First-principles data

## ceria (CeO2) (Fm-3m), -1% biaxial strain in the (001) plane
PBEsol results
remark: without LO-TO splitting
ω_max(Γ): 452 cm^-1
experiment: unstrained CeO2 (cubic fluorite, Fm-3m): highest zone-centre phonon 464 cm⁻¹ (ceramic, 300 K, Raman scattering)

## C2 Hf2 N1 Ta1 (P-3m1)
r2SCAN results
stiffness matrix element C33: 522.3 GPa
stiffness matrix element C44: 217.6 GPa
ħω_p (directional average): 5.572 eV
free-carrier plasma energy in the ab plane: 6.204 eV
Drude plasma frequency for light polarized along c: 4.021 eV
ρ0λ averaged over transport directions: 13.33 10⁻¹⁶ Ω m²